NiMnSe3 [R-3] by HSE06 → calculated band gap 0.00 eV
YBi2RuO8 [Cmmm] by HSE06 → calculated band gap 0.00 eV
ZnIn2Se2S2 [C2] by HSE06 → calculated band gap 2.14 eV
CsI2 [I4/mmm] by HSE06 → calculated band gap 2.11 eV
Sr3MgSi2O8 [P-3m1] by HSE06 → calculated band gap 6.58 eV; vs observed: Sr3MgSi2O8 (monoclinic P21/a, P21/c): band gap 5.96 eV (powder, diffuse reflectance spectroscopy)
Ca4Mn2O7 [Cmce] by HSE06 → calculated band gap 3.71 eV
LiTaF6 [Fm-3m] by HSE06 → calculated band gap 8.48 eV
NaCoInF6 [P-31c] by HSE06 → calculated band gap 4.38 eV
Na4ZnU3N8 [R-3m] by HSE06 → calculated band gap 2.42 eV
SrZnCr2O8 [R-3] by HSE06 → calculated band gap 4.05 eV
Cu2(SO4)3 [R-3] by HSE06 → calculated band gap 1.62 eV
Ca2MgIrO6 [C2/m] by HSE06 → calculated band gap 1.59 eV
Cu3Sc2(SeO3)6 [P2_1/c] by HSE06 → calculated band gap 3.40 eV
Rb3Pm2TmTe6 [C2/m] by HSE06 (remark: 4f levels left out) → calculated band gap 1.92 eV
K4ScPu3O8 [R-3m] by HSE06 → calculated band gap 1.89 eV
La2Ni4AgGe3 [P-4m2] by r2SCAN → calculated band gap 0.00 eV